We ran DFT-PBE on AgBi2In (Immm, orthorhombic) and found that its density of states N(E) averaged over approximately E_F ± 0.2 eV is 0.493 states/eV per atom and its mean carrier speed at the Fermi energy is 8.574 10⁵ m/s.
We ran GW (G0W0@PBE) on Cl2KRb (P4/mmm, tetragonal) (under uniaxial strain of -2.4% in the [001] direction) and found that its calculated lowest direct band-gap energy E_dir is 7.495 eV.
We ran DFT-PBE on AlCuSe4Si (I-4, tetragonal) (remark: doubtful) and found that its m_h* (harmonic average over directions) is 0.496 m0.
We ran MACE-MPA-0+D3(BJ) (machine-learned potential) on GaInN2 (P3m1, trigonal) (P3m1 chemical order, 38% hetero-pairs) and found that its total energy minus that of the P3m1 configuration in which 25% of pairs are unlike is -3.517 meV atom⁻¹.
When HfPbGeSiO8 (P-1) is calculated with DFT (LDA), the formation energy is -2.5 eV atom⁻¹.
When AlAsGaSb (R3m, rhombohedral) is calculated with DFT-PBE, the electron effective mass is 0.08 m0.
We ran vdW-DF2 on Ag4InMg3 (R-3m, rhombohedral) ((0001)-plane biaxial strain: +1%) and found that its V/N is 21 Å³ per atom.
When Cs2NaMnF6 (Fm-3m) is calculated with DFT-PBE, the V/N is 17 Å³ per atom.
When C2GeSi3 (P3m1, trigonal) is calculated with rev-vdW-DF2, the V/N is 14 Å³ per atom.
Experimentally, Fe3Ga (Fm-3m) has an ordered moment of 1.7 μB (for Fe). We ran DFT-PBE on D03 Fe3Ga (Fm-3m) and found that its density of states N(E) averaged over approximately E_F ± 0.2 eV is 0.942 states/eV per atom, its mean carrier speed at the Fermi energy is 2.522 10⁵ m/s, its spin polarization near the Fermi level is -45.27 % and its highest spin moment of any atom is 2.393 μB.
When LiIn3Ga3Bi (P4mm) is calculated with DFT-PBEsol, the crystallographic density D_x is 7.253 g cm⁻³, the average nearest-neighbor distance is 2.943 Å, the a-axis lattice constant is 4.555 Å, the c-axis length is 8.493 Å and the In-site bond length averaged over the 13 nearest neighbours is 3.297 Å.
When Co3MoRu3Ta (P4mm, tetragonal) is calculated with SCAN (remark: doubtful: it includes the strain energy of another functional's geometry), the formation energy is 0.0 eV atom⁻¹.
We ran vdW-DF-cx on NaInClBr (P4mm) and found that its V/N is 26 Å³ per atom.
When AlLa2MnO6 (P4/mmm, tetragonal) is calculated with DFT-PBEsol, the density of states N(E) averaged over approximately E_F ± 0.2 eV is 0.199 states/eV per atom and the spin polarization near the Fermi level is -44.58 %.
We ran DFT-PBEsol on Al3InO6 (Cm, monoclinic) (in the unit cell of InGa3O6) and found that its calculated lowest direct band-gap energy E_dir is 1.857 eV.
When HfPdS2Te2 (P2/m, monoclinic) is calculated with AM05 (remark: doubtful: it includes the strain energy of another functional's geometry), the formation energy is -0.6 eV atom⁻¹.
When Ni3O4Zn (Pm-3n, cubic) is calculated with DFT-PBE (remark: without LO-TO splitting), the maximum zone-center phonon frequency (no LO-TO splitting) is 603 cm-1.
When Fe2CoNiB2 (Pma2) is calculated with DFT-PBEsol, the V/N is 9 Å³ per atom.
We ran MACE-MPA-0 (machine-learned potential) on AlGaN2 (P2/m, monoclinic) and found that its V/N is 9 Å³ per atom.
When SnSi3CGe3 (Pm) (+1% biaxial strain in the (001) plane) is calculated with DFT-r2SCAN, the distance from Sn to its farthest first-shell neighbor is 2.263 Å and the strain component in the direction normal to (001) is -0.427 %.
We ran PET-OMat-S (machine-learned potential) on Cu6P3As (R-3m) and found that its B_0 is 96 GPa.
When Pt4GeSi3 (Pm) is calculated with PBE+rVV10L, the density of states N(E) averaged over approximately E_F ± 0.2 eV is 0.231 states/eV per atom.
When yttrium orthoaluminate (P3m1, trigonal) is calculated with DFT-PBEsol, the electron effective mass is 0.37 m0.
When unstrained CdTeMoO6 (P-421m) is measured, the volume is 14.05 Å³/atom (diffraction). When CdTeMoO6 (P-421m) (-1.2% biaxial strain in the (001) plane) is calculated with PET-OMat-S+D3(BJ) (machine-learned potential), the V/N is 14 Å³ per atom.
We ran SevenNet-0 (machine-learned potential) on Ge2CSe6 (C222) (at 3 GPa) and found that its V/N is 29 Å³ per atom.
We ran SevenNet-l3i5 (machine-learned potential) on ThBiSe (P4/nmm) and found that its lowest optical-branch frequency at the BZ center (negative for an imaginary mode) is 37.36 cm-1.
When 1T-hafnium disulfide (P-3m1, trigonal) ((0001)-plane biaxial strain: +1.6%) is calculated with PET-OMat-S+D3(BJ) (machine-learned potential), the strain-induced change in total energy is 5.621 meV atom⁻¹ and the avg. in-plane stress (+ = tension) is 2.596 GPa.
We ran DFT-HSE06 on AlFe2MnO6 (P4/mmm, tetragonal) (at 8 GPa) and found that its calculated electronic band gap is 0.0 eV.
We ran DFT-PBE on C49-titanium disilicide (+1.5% biaxial strain in (010), no Poisson relaxation) and found that its average nearest-neighbor distance is 2.534 Å, its shortest Si–X distance (X in the first shell) is 2.420 Å and its distance from Si to its farthest first-shell neighbor is 2.840 Å.
When Ru6GeSi (P4/mmm) is calculated with PET-OMat-S (machine-learned potential), the G_VRH is 38.48 GPa, the polycrystalline Young's modulus (Hill) is 109.6 GPa, the stiffness matrix element C11 is 307.8 GPa, the stiffness matrix element C12 is 193.7 GPa, the stiffness matrix element C13 is 216.7 GPa and the stiffness matrix element C33 is 291.2 GPa.
When LaHf2TaO8 (I-4) (on the lattice of LuHf2TaO8) is calculated with SCAN (remark: doubtful), the electron effective mass is 1.90 m0.
When NiCu5 (C2/m) (-1% biaxial strain in the (001) plane) is calculated with EAM (force field), the V/N is 12 Å³ per atom.